First-principles data

hexagonal KSn₂AsBr₂ [P6̄m2] was studied in HSE06, where its theoretical band gap equals 0.00 eV.
CoNi3Si8 [Cmmm] (+1% uniaxial strain along [001]) was studied in CHGNet 0.3.0 (machine-learned potential), where its energy relative to the unstrained cell equals 0.216 meV/atom and its uniaxial stress, positive in tension equals 0.067 GPa.
Within PBE, L12 Mg₃Sn is found to have a density of 3.520 g/cm³, a mean distance to the nearest neighbour of 3.174 Å, a lattice constant a of 4.488 Å and a mean distance from the Mg site to its 12 nearest neighbours of 3.174 Å. As measured, Mg3Sn (Pm-3m) has a = 4.53 Å (nanostructure, aberration-corrected STEM).
ZrTiCu2 [Cm] (-0.5% uniaxial strain along [001]) was studied in PBEsol, where its longest distance from Ti to its first shell of neighbours equals 3.191 Å and its mean transverse strain equals 0.240 %.